Computed values

half-Heusler TiPtSn; PBE0; theoretical Eg^dir 2.834 eV
tetragonal AgScTe2 (P-4m2, tetragonal), at p = 1 GPa; PBE; theoretical band gap 1.32 eV
dhcp Pd; TPSS; DOS within ~0.2 eV of EF 2.176 states/eV per atom; avg. Fermi velocity vF 2.338 10⁵ m/s; energy relative to fcc 10.82 meV per atom
trigonal PtS2 (P-3m1, trigonal), +1.6% (0001) biaxial strain; GFN1-xTB (tight binding); volume per atom 16.3 Å³ per atom [lab value: unstrained PtS2 (P-3m1): volume 18.26 Å³/atom (diffraction)]
BiSbSe3, sheet, +2% biaxial strain in its plane; LDA; strain-induced change in total energy 6.585 meV per atom; average in-plane stress (tensile positive) 1.804 N/m
tetragonal Hf3Ge2 (P4/mbm, tetragonal), uniaxial [110] strain of +3.6%; PBE; DOS within ~0.2 eV of EF 0.700 states/eV per atom
monoclinic TaNbSe5 (Cm, monoclinic); PBE; first-shell ⟨d⟩ at the Se site 2.482 Å
hexagonal Hf2Ta3NbN6 (P-6m2, hexagonal); PBEsol; enthalpy of formation -1.44 eV/atom
CrB-type HfAl, at p = 5 GPa; r2SCAN; unit-cell parameter a 3.193 Å; cell parameter along the b axis 10.70 Å; unit-cell parameter c 4.222 Å; calculated density 9.465 g/cm^3; mean NN distance 2.707 Å; shortest Hf–neighbor distance in the first coordination shell 2.828 Å [lab value: HfAl (Bf type, Cmcm) at ambient pressure: density 8.97 g/cm³ (powder, directly measured density); HfAl (Cmcm): a = 3.253, b = 10.822, c = 4.28 Å (on the paper's own axes)]
ZrSnS4, 2D sheet, strained -1% along both in-plane axes; LDA; electron affinity χ 6.46 eV
trigonal HfVSiO6 (P3m1, trigonal), at p = 10 GPa; r²SCAN+rVV10; theoretical band gap 0.00 eV
kappa-Al2O3, +1% (001) biaxial strain; PBEsol; me* 0.37 m₀
monoclinic LaVS4 (P2/m, monoclinic), using the LaVSe4 cell parameters; rVV10; theoretical band gap 0.00 eV
rhombohedral MgSiN2 (R-3m, rhombohedral); PBE; volume per atom 8.7 Å³ per atom
monoclinic GeO2 (C2/c, monoclinic), +1% (001) biaxial strain; PBEsol; me* 0.47 m₀
zinc-blende TaN; PW91; N(EF) 0.699 states/eV per atom; avg. Fermi velocity vF 3.622 10⁵ m/s
MnP-type PdGe (Pnma); MACE-MPA-0 (machine-learned potential); volume per atom 16.5 Å³ per atom [lab value: volume 15.75 Å³/atom (diffraction)]
tetragonal LiFeTaO4 (P4122, tetragonal); r2SCAN; maximum local spin moment 3.600 μ_B
Na2LiBi3S6 (P2/m); HSE06 (remark: doubtful: the step to a band edge, which was taken from another method's bands, may not hold here); theoretical band gap 0.00 eV
tetragonal PtCu2Al3 (P4/mmm, tetragonal), using the NiCu2Al3 cell parameters; PBEsol; ρ0 × λ (∥ c) 16.01 10⁻¹⁶ Ω m²
Al6As (R-3m); PET-OMAD-S (machine-learned potential); enthalpy of formation 0.21 eV/atom
rhombohedral KSn4P3O12 (R3c, rhombohedral); PBEsol; hole effective mass (harmonic mean over directions) 2.042 m₀
rhombohedral In2NSb (R-3m, rhombohedral); PET-OMat-S (machine-learned potential) (remark: doubtful: it relaxed to a cell whose proportions differ from the given one's by over 8%); volume per atom 20.6 Å³ per atom
Fe4N (P-43m); PBEsol; magnetization M 1.41 μB/atom [lab value: Fe4N (Pm-3m): saturation moment per atom 1.8 μB (approximate, magnetometer)]
monoclinic AlVAs2I2 (Cm, monoclinic), -4.5% uniaxial deformation along [010], cell otherwise fixed; PBE+D3(BJ); magnetization M 0.14 μB/atom
β-Ti3Au (Pm-3n, cubic), -0.8% (001) biaxial strain; PET-MAD-S 1.6 (machine-learned potential); lowest zone-center optical phonon frequency (negative if imaginary) 98.79 cm^-1
LaIr3 (R-3m), -1.6% biaxial strain in the (0001) plane; PET-MAD-S 1.6 (machine-learned potential); volume per atom 18.3 Å³ per atom
purple gold (AuAl2), uniaxial [001] strain of -1.6%; PBE+D3(BJ); volume per atom 17.9 Å³ per atom [lab value: unstrained AuAl2 (Fm-3m): volume 18.00 Å³/atom (diffraction)]
monoclinic MgPbC2N4 (C2/m, monoclinic); PET-OMAD-S (machine-learned potential); lowest zone-center optical phonon frequency (negative if imaginary) 89.54 cm^-1
V2SiN (P4/mmm); PET-OMat-S (machine-learned potential) (remark: not the ground state); elastic stiffness constant C44 31.95 GPa; νH 0.336; longitudinal sound velocity vl (polycrystalline) 7.372 km/s; vt (polycrystal) 3.666 km/s; θD from the mean sound velocity 537.2 K
rock-salt ZnO, +0.8% (001) biaxial strain; GLLB-SC; hole effective mass (harmonic mean over directions) 0.850 m₀ [lab value: unstrained ZnO (wurtzite, P63mc): hole mass 0.59 m_e (single value)]
HfSe2, sheet, +1.6% biaxial strain in its plane; r2SCAN (remark: without LO-TO splitting); highest optical phonon frequency at Γ 223 cm^-1